Simulation summary

We ran r2SCAN+D3(BJ)-ATM on Ba3Sc2ZrO9 (space group P-3m1) and found that its heat of formation is -3.27 eV/atom. When Ga2PdRu (space group Fm-3m, cubic) is calculated with r2SCAN+SOC (remark: doubtful: it includes the strain energy of another functional's geometry), the heat of formation is -0.45 eV/atom. We ran PET-MAD-S 1.6 (machine-learned potential) on AgHg2Li3Se8Si2 (space group P1, triclinic) and found that its heat of formation is -0.72 eV/atom. We ran MACE-MPA-0 (machine-learned potential) on TaV3Pt8Ni4 (space group I222) and found that its heat of formation is -0.45 eV/atom. We ran r2SCAN meta-GGA on BaAl2O4 (space group P21/m) and found that its heat of formation is -3.24 eV/atom. When BaAl2O4 (P63) is measured, the formation enthalpy is -2326 kJ/mol. We ran DFT (PBEsol) on Hg3ZnSe4 (space group I-42m) and found that its heat of formation is -0.33 eV/atom. We ran vdW-DF-cx on Ga2Se3TeZn (space group C2, monoclinic) (remark: doubtful: it includes the strain energy of another functional's geometry) and found that its heat of formation is -0.51 eV/atom. We ran r2SCAN meta-GGA on BCLa6Mg4 (space group C2/m, monoclinic) and found that its heat of formation is -0.08 eV/atom. When Li4YLu3Pt4Ge4 (space group P-43m) is calculated with vdW-DF2 (remark: doubtful: it includes the strain energy of another functional's geometry), the heat of formation is -0.69 eV/atom. When Mo4Ti (space group R-3m, rhombohedral) is calculated with r2SCAN+rVV10, the heat of formation is -0.14 eV/atom. We ran AM05 on Pt5Ti (space group Cmmm, orthorhombic) (remark: doubtful: it includes the strain energy of another functional's geometry) and found that its heat of formation is -0.62 eV/atom. When B2Fe5Ge (space group I4/mcm, tetragonal) is calculated with r2SCAN meta-GGA, the heat of formation is -0.16 eV/atom. When AgAlCd2Te4 (space group I-42m, tetragonal) is calculated with HSE06 hybrid DFT, the heat of formation is -0.54 eV/atom. When ClFr2H (space group R-3m, rhombohedral) is calculated with r2SCAN meta-GGA, the heat of formation is -1.17 eV/atom. When LaPt2Au2 (space group Immm) is calculated with MS-B86bl, the heat of formation is -0.56 eV/atom. When Pt5RhTa6 (space group Immm, orthorhombic) is calculated with HSE06 hybrid DFT (remark: doubtful: it includes the strain energy of another functional's geometry), the heat of formation is -0.76 eV/atom. We ran DFT (PBEsol) on C4Hf8N (space group R-3m, rhombohedral) and found that its heat of formation is -0.99 eV/atom. When N2W (space group P6422, hexagonal) is calculated with DFT-LDA (remark: doubtful: it includes the strain energy of another functional's geometry), the heat of formation is -0.59 eV/atom. When ordered Mg0.4Cd0.6Te (space group I-4m2, tetragonal) is calculated with MACE-MPA-0 (machine-learned potential), the heat of formation is -0.65 eV/atom. When ordered Hf0.5Ti0.5O2 (space group I41md, tetragonal) is calculated with HSE06 hybrid DFT, the heat of formation is -3.37 eV/atom. In experiments on HfTiO4 (orthorhombic alpha-PbO2 type, disordered, Pbcn), the formation enthalpy is -2034 kJ/mol, or -3.513 eV/atom (powder, 298 K, oxide-melt solution calorimetry with tabulated oxide enthalpies). We ran r2SCAN meta-GGA on Mn2P2Zr (space group I4/mmm, tetragonal) (remark: doubtful: it includes the strain energy of another functional's geometry) and found that its heat of formation is -0.74 eV/atom. When BaCaSn (space group Pnma, orthorhombic) is calculated with optPBE-vdW (remark: doubtful: it includes the strain energy of another functional's geometry), the heat of formation is -0.74 eV/atom. We ran r2SCAN meta-GGA on Ni2Te2Y7 (space group Imm2, orthorhombic) and found that its heat of formation is -0.76 eV/atom. When NaBaSrO6At (space group F-43m) is calculated with HSE06 hybrid DFT, the heat of formation is -1.71 eV/atom. We ran DFT-LDA on Mg2S3Se2Te5Zn8 (space group Pm, monoclinic) (remark: doubtful: it includes the strain energy of another functional's geometry) and found that its heat of formation is -0.65 eV/atom. When a sheet of BiSb3Te6 (space group Pm, monoclinic) (1 ML) is calculated with PET-OMat-S+D3(BJ) (machine-learned potential), the heat of formation is -0.07 eV/atom. When HgMg2Te4Zn (space group P3m1, trigonal) is calculated with PET-MAD-S 1.6 (machine-learned potential), the heat of formation is -0.72 eV/atom. When TmAg2In (space group Fm-3m) is calculated with DFT (PBEsol), the heat of formation is -0.34 eV/atom. When Al3Ga2InP6 (space group C2, monoclinic) is calculated with r2SCAN+D4 (remark: doubtful: it includes the strain energy of another functional's geometry), the heat of formation is -0.59 eV/atom. When La2Pd2Pt4Ga (space group C2) is calculated with r2SCAN meta-GGA, the heat of formation is -1.00 eV/atom. We ran SevenNet-l3i5 (machine-learned potential) on cation-ordered rock-salt Li3NbO4 and found that its heat of formation is -2.36 eV/atom. We ran optB88-vdW on CrMn4Ti3 (space group Im-3m, cubic) (remark: doubtful: it includes the strain energy of another functional's geometry) and found that its heat of formation is -0.25 eV/atom.